Calculated properties

Calculations on Ir7NiSn3Ge in Cm, monoclinic with HSEsol yield a DOS within ~0.4 eV of EF of 0.395 states/eV per atom.
With DFT-r2SCAN, we obtain for neutral iodine on the bismuth site in LaBi2O4I in P4/mmm, tetragonal (32-atom supercell, referenced to the pure elements) an E_f of 3.4 eV.
With DFT-r2SCAN, we obtain for a lead-on-aluminum substitution in zinc-blende aluminum antimonide (1 in every 27 substituted) (remark: doubtful) a total magnetic moment per cell of 0.250 μB and a largest atomic spin magnetic moment of 0.020 μB.
With PET-OMat-S (machine-learned potential), we obtain for SnGeSSe in Pmmn a minimum optical phonon frequency ω_min at the Γ point (imaginary modes negative) of -73.92 cm-1.
As measured, MgGeN2 (Pna21) has a band gap of 4.28 eV (film, optical transmittance). Calculations on an indium-on-germanium substitution in orthorhombic magnesium germanium nitride in Pna21, orthorhombic (1 in every 8 substituted) with HSEsol yield a computed largest gap near EF of 3.046 eV, a computed energy gap between occupied and unoccupied states of 0.538 eV, a total magnetic moment per cell of 1 μB and a largest atomic spin magnetic moment of 0.412 μB.
With r2SCAN+rVV10, we obtain for a tellurium-on-sulfur substitution (next to 1 Cu and 3 Ti) in Cu2Ti3CrS8 in R-3m, rhombohedral (1 in every 16 substituted) (remark: not the ground state) a substitution energy of 1.8 eV.
Calculations on AgAu7CuSn2 in Cm, monoclinic with DFT-r2SCAN yield a mean bond length at the Au site for 9-fold coordination of 2.870 Å and a mean bond length at the Ag site for 9-fold coordination of 2.906 Å.
Calculations on a neutral zinc vacancy in La6RhZn2 in P-62m, hexagonal (27-atom supercell, referenced to the pure elements) with MACE-MPA-0 (machine-learned potential) yield an E_f of 1.1 eV.
Calculations on the CaScTiPt2(100) surface in I-4m2, tetragonal (t_film = 8.7 Å) with HISS yield a DOS within ~0.2 eV of EF of 0.655 states/eV per atom.
Calculations on a molybdenum-on-tungsten substitution in Zr2W2C3 in R-3m, rhombohedral (1 in every 8 substituted) with DFT-r2SCAN yield a DOS within ~0.4 eV of EF of 0.302 states/eV per atom.
Calculations on the Ta2NbAsP2(010) surface in Amm2, orthorhombic (t_film = 10.0 Å) with DFT-PBEsol yield a surface energy γ of 2.9 J m⁻².
With DFT-HSE06, we obtain for a neutral Te-on-Pb antisite (next to 3 S and 3 Te) in Pb4CdSTe4 in C2/m (30-atom cell, from the pure elements) (remark: doubtful: it includes the strain energy of another functional's geometry) an E_f of 1.8 eV.
With DFT-HSE06, we obtain for CsNaMgO2 in C2/c, monoclinic an E_f of -1.8 eV/atom.
Calculations on the UCuPO(100) surface in P4/nmm, tetragonal (t_film = 7.4 Å) with DFT-PBEsol yield a work function Φ of 3.7 eV.
With DFT-r2SCAN, we obtain for As substituting for Si (site 1 of 6) in SnGe3Si6 in Imm2 (1 in 18) a computed energy gap between occupied and unoccupied states of 0.000 eV.
Calculations on the ordered PdIn0.5Al0.5(110) surface in P4/mmm, tetragonal (t_film = 8.6 Å) with DFT-r2SCAN yield a DOS within ~0.2 eV of EF of 0.346 states/eV per atom.
With DFT-HSE06, we obtain for a neutral Nb-on-Sc antisite in Sc2NbB6 in P6/mmm (27-atom cell) a DOS within ~0.4 eV of EF of 0.088 states/eV per atom.
With DFT-HSE06, we obtain for the ordered Mg0.5Cd0.5Te(11-20) surface in R3m, rhombohedral (t_film = 9.2 Å) an electron affinity (EA) of 3.4 eV.
With DFT-r2SCAN, we obtain for a neutral Ca-on-Pt antisite (13-fold site) in Ba2CaPt7B2 in C2/m (36-atom cell) (remark: doubtful: a label or description may not fit the structure that was computed) an average outward displacement of the defect's nearest neighbors of 0.169 Å.
With DFT (LDA), we obtain for the Ca2Mg3La(110) surface in P4/mmm, tetragonal (t_film = 11.0 Å) a DOS within ~0.2 eV of EF of 1.153 states/eV per atom.
Calculations on an aluminum-on-tantalum substitution in fergusonite lutetium tantalate in C2/c, monoclinic (1 in every 4 substituted) with PBEsol+SOC yield a total magnetic moment per cell of 1.988 μB, a largest atomic spin magnetic moment of 0.484 μB and a magnitude of the largest atomic orbital magnetic moment of 0.027 μB.
With vdW-DF-C09, we obtain for the (010) surface of LaY2ScO6 in Cm (7.4 Å film) a valence band maximum below the vacuum level of 4.4 eV.
Calculations on Co2PdCuO in P4/mmm, tetragonal with PBEsol+SOC (remark: doubtful: the cell and its end members may not have kept one structure) yield an energy relative to the composition-weighted average of Pd3CuO and Co3CuO in their Pm-3m forms of 25.79 meV per atom.
Calculations on an arsenic-on-nitrogen substitution (site 3 of 7) in Ga6Al2N7P in P3m1, trigonal (14.3% As substitution) with rMS-RPBEl yield a DOS within ~0.4 eV of EF of 0.076 states/eV per atom.